orthorhombic Na4TlI5 [Immm, #71] was studied in vdW-DF3-opt1, where its mean atomic volume equals 34.6 Å3/atom.

Within TM, tetragonal bismuth oxyselenide (Bi2O2Se) [I4/mmm, #139] (ε_[001] = +1%, uniaxial) is found to have a mean atomic volume of 18.5 Å3/atom. As measured, unstrained Bi2O2Se (I4/mmm) has a volume of 18.49 Å³/atom (diffraction).

rhombohedral CdIrF6 [R-3, #148] was studied in r2SCAN, where its formation energy from the elements equals -1.98 eV/atom.

Within LDA, tetragonal Cs2HgGeSe4 [I-42m, #121] (ε_[110] = -1.2%, uniaxial) is found to have a mean atomic volume of 29.7 Å3/atom.

Within r2SCAN, NbCoMo4 [Cmmm] (remark: without LO-TO splitting) is found to have a maximum zone-center phonon frequency (no LO-TO splitting) of 251 cm-1.

Within HSE06, ZrGaTl2 [I4/mmm] is found to have a Debye temperature from elastic constants of 246.2 K.

Within PBEsol, Zn4SeSPo2 [I-4] (+3% uniaxial strain along [110]) is found to have an energy relative to the unstrained structure of 4.239 meV per atom and an axial stress under uniaxial loading (tensile positive) of 1.775 GPa.

rhombohedral CsYS2 [R-3m, #166] was studied in r2SCAN, where its calculated Eg (direct) equals 3.096 eV.

trigonal ScGa4AlSb6 [P3m1, #156] was studied in r2SCAN (remark: doubtful), where its one-third of the trace of the high-frequency dielectric tensor equals 13.50 and its n_avg (long-wavelength limit, mean over directions) equals 3.674.

tetragonal CaY2Pt2Au [I4mm, #107] was studied in optB88-vdW (remark: doubtful: it includes the strain energy of another functional's geometry), where its formation energy from the elements equals -1.13 eV/atom.

Within r2SCAN, monoclinic ordered Mg0.75Cd0.25S0.25Se0.25Te0.5 [Cm, #8] is found to have a mean atomic volume of 29.3 Å3/atom.

tetragonal zinc silicon phosphide (ZnSiP2) [P-4m2, #115] was studied in PBEsol, where its highest Γ-point phonon frequency of the simulation cell equals 504.3 cm-1.